Q: What does GGA-PBEsol give for Cs₃RbRhO₄ (Cm) (+3.6% shear strain between [010] and [100])?
A: The largest spin moment on one atom is 1.525 μB, the energy relative to the unstrained cell is 1.004 meV/atom and the shear stress is 0.389 GPa.

Task: estimate the optPBE-vdW result for stannite Ag₂ZnSiSe₄ (I-42m).
Answer: volume 25.3 Å³/atom

Q: What does PBEsol+DMFT give for Pt₅Pd₃ (R-3m)?
A: The calculated band gap is 0.00 eV.

Q: What does r²SCAN give for ilmenite-type ZnSnO3 (R-3) (-1% uniaxial strain along [0001])?
A: The lattice constant a is 5.322 Å, the lattice constant c is 13.94 Å, the density is 6.766 g/cm³, the mean distance to the nearest neighbour is 2.032 Å, the shortest distance from Zn to its first shell of neighbours is 2.030 Å and the longest distance from Zn to its first shell of neighbours is 2.287 Å.
Experiment gives unstrained ZnSnO3 (ilmenite, R-3) a = 5.284, c = 14.091 Å (powder X-ray diffraction).

Q: What does HSE06 give for BeCd₅O₆ (P3m1)?
A: The energy of formation is -1.15 eV/atom.

Task: estimate the PET-MAD-S 1.6+D3(BJ) (machine-learned potential) result for C₂H₅F₆N₂Bi (P2₁/c).
Answer: shear modulus (Hill average) 9.21 GPa, Young's modulus (Hill average) 23.02 GPa and Poisson's ratio (Hill average) 0.249

Q: What does PET-MAD-S 1.6+D3(BJ) (machine-learned potential) give for Nb₃VSe₁₀ (Pm) (remark: without LO-TO splitting)?
A: The top optical phonon is 333 cm-1.

Q: What does LDA give for UAu₂ (Cmmm) (+3% biaxial strain in the (001) plane, other dimensions held)?
A: The density of states within about 0.4 eV of the Fermi level is 1.726 states/eV per atom, the largest spin moment on one atom is 2.160 μB, the energy relative to the unstrained cell is 40.31 meV/atom and the mean in-plane stress, positive in tension is 10.39 GPa.
Measurements on unstrained UAu2 (P6/mmm) find an ordered moment of 1 μB (for U, 2 K, magnetometry and neutron diffraction).